At the OFR2 level, zinc-blende CuBr shows a B0 of 57 GPa. Experiment gives it a bulk modulus of 36.6 GPa (powder, high-pressure neutron diffraction).

According to r2SCAN meta-GGA, rock-salt SmS (Fm-3m) (valence configuration includes 4f) has a formation energy from the elements of -2.5 eV atom⁻¹. When it is measured, the formation enthalpy is -103.2 kcal/mol (298 K).

At the B3LYP level, YInO3 (P63cm) shows a formation energy from the elements of -2.8 eV atom⁻¹.

At the vdW-DF2 level, ErPt3 (Pm-3m) shows a formation energy from the elements of -1.1 eV atom⁻¹. When ErPt3 (Pm-3m) is measured, the formation enthalpy is -0.9701 eV/atom (powder, direct synthesis calorimetry).